Calculated properties

* Al2B3N3P2 [Cm, monoclinic]: r2SCAN volume 10.1 Å³ per atom
* CuO2 (copper dioxide) [Cmcm, orthorhombic]: PBE+D3(BJ) volume 9.7 Å³ per atom; vs experiment: CuO2 (Fmmm): volume 18.93 Å³/atom (diffraction)